DFT results

## K2BaMgP2O8 (P-3m1)
SevenNet-0+D3(BJ) (machine-learned potential) results
shear modulus (Hill average): 44.91 GPa
Young's modulus (Hill average): 113.7 GPa
elastic constant C11: 157.5 GPa
elastic constant C12: 65.32 GPa
elastic constant C13: 35.09 GPa
elastic constant C33: 147.5 GPa

## Sr2PbZrO6 (Fm-3m)
GGA-PBEsol results
volume: 14.6 Å³/atom

## Mn3Co2PtGe6 (Cmmm)
PET-OMat-S (machine-learned potential) results
lowest optical phonon at the zone centre (negative if imaginary): -134.6 cm⁻¹

## Hg4TeSe3 (P-43m)
GGA-PBEsol results
volume: 30.4 Å³/atom

## ZnCdC2O6 (R-3)
GGA-PBEsol results
volume: 10.3 Å³/atom

## SnSi7 (P-4m2)
GFN1-xTB (tight binding) results
shear modulus (Hill average): 38.95 GPa
Young's modulus (Hill average): 100.8 GPa
elastic constant C11: 140.9 GPa
elastic constant C12: 39.58 GPa
elastic constant C13: 62.74 GPa
elastic constant C33: 123.2 GPa

## Ta3VW2N6 (Pmm2), +3% biaxial strain in the (001) plane
GGA-PBEsol results
volume: 10.6 Å³/atom

## NiAs-type TiAs (P63/mmc)
r2SCAN meta-GGA results
remark: doubtful: it includes the strain energy of another functional's geometry
energy of formation: -1.07 eV/atom

## Zr2HfC3 (P-3m1)
r2SCAN+rVV10 results
remark: doubtful: it includes the strain energy of another functional's geometry
energy of formation: -1.12 eV/atom

## ZrS2 (P42/nmc)
PET-MAD-S 1.6 (machine-learned potential) results
energy of formation: -1.59 eV/atom
experiment: ZrS2 (hexagonal, P-3m1): formation enthalpy -577.4 kJ/mol (298 K)

## cubic double perovskite MgSr2TeO6
r2SCAN+D4+SOC results
volume: 12.3 Å³/atom

## Ge3Si5 (Cmm2), +1.6% uniaxial strain along [010], other dimensions held
GGA-PBEsol results
calculated band gap: 0.31 eV

## CsRbH2 (P4/mmm)
vdW-DF-C09 results
remark: without LO-TO splitting
top optical phonon: 744 cm-1

## Al3P2As (P3m1)
DFT-LDA results
hole mass (harmonic mean over directions): 0.303 m_e

## TaNb5As2P4 (Imm2), -0.5% biaxial strain in the (001) plane
GGA-PBEsol results
energy relative to the unstrained cell: 1.015 meV/atom
mean in-plane stress, positive in tension: -1.894 GPa

## Mo2SSe2Te (P3m1)
MACE-MPA-0+D3(BJ) (machine-learned potential) results
lowest optical phonon at the zone centre (negative if imaginary): 17.93 cm⁻¹

## Li16Ta2N8O (R-3)
HSE06@PBE results
calculated band gap: 4.51 eV

## SnSiO4 (P-421m)
r2SCAN meta-GGA results
elastic constant C13: 167.8 GPa
elastic constant C33: 594.5 GPa
elastic constant C44: 138.2 GPa
Poisson's ratio (Hill average): 0.258
longitudinal speed of sound in a polycrystal: 8.579 km/s
transverse speed of sound in a polycrystal: 4.900 km/s

## ZrVSe4 (Pc), -0.8% biaxial strain in the (001) plane
DFT-LDA results
density of states within about 0.4 eV of the Fermi level: 0.383 states/eV per atom
spin polarisation near the Fermi level: 68.56 %
largest spin moment on one atom: 1.454 μB
energy relative to the unstrained cell: 1.086 meV/atom
mean in-plane stress, positive in tension: -1.036 GPa

## MgCd2O3 (P-3m1), -2% biaxial strain in the (0001) plane
MACE-MPA-0 (machine-learned potential) results
volume: 12.0 Å³/atom

## Ge5Si3 (Cm), +1.5% uniaxial strain along [100]
PET-MAD-S 1.6 (machine-learned potential) results
volume: 21.9 Å³/atom

## Heusler LuCu2In (Fm-3m), at 15 GPa
GGA-PBEsol results
density of states within about 0.2 eV of the Fermi level: 0.296 states/eV per atom
mean Fermi velocity: 7.087 10⁵ m/s

## Na2SnO3 (Cmcm)
DFT-LDA results
remark: doubtful
hole mass (harmonic mean over directions): 2.865 m_e

## Re3C (Cmcm)
GGA-PBEsol results
density of states within about 0.2 eV of the Fermi level: 0.287 states/eV per atom

## Ge3N4 (I-43d), -1.5% biaxial strain in the (111) plane
PBE0@PBE results
calculated smallest direct gap: 4.303 eV

## NiPt (P-6m2), +1.2% uniaxial strain along [0001]
DFT-LDA results
volume: 12.9 Å³/atom

## NdAlGe (I41md)
PET-OMat-S (machine-learned potential) results
volume: 22.5 Å³/atom

## SnGe2 (C2/m)
GFN1-xTB (tight binding) results
volume: 26.7 Å³/atom

## CdHgSSe (P3m1), -1% biaxial strain in the (0001) plane
MACE-MPA-0 (machine-learned potential) results
volume: 28.3 Å³/atom

## ThCr2Si2-type LaCo2P2 (I4/mmm), +2% biaxial strain in the (110) plane
GGA-PBEsol results
lattice constant a: 3.685 Å
lattice constant c: 11.60 Å
density: 6.723 g/cm³
mean distance to the nearest neighbour: 2.371 Å
shortest distance from P to its first shell of neighbours: 2.195 Å
longest distance from P to its first shell of neighbours: 2.195 Å
experiment: unstrained LaCo2P2 (I4/mmm): a = 3.815, c = 11.04 Å

## LiCdH2 (P4/mmm), at 10 GPa
SevenNet-l3i5 (machine-learned potential) results
volume: 9.8 Å³/atom

## VZrCN (R3m)
rev-vdW-DF2 results
density of states within about 0.2 eV of the Fermi level: 0.455 states/eV per atom
mean Fermi velocity: 3.954 10⁵ m/s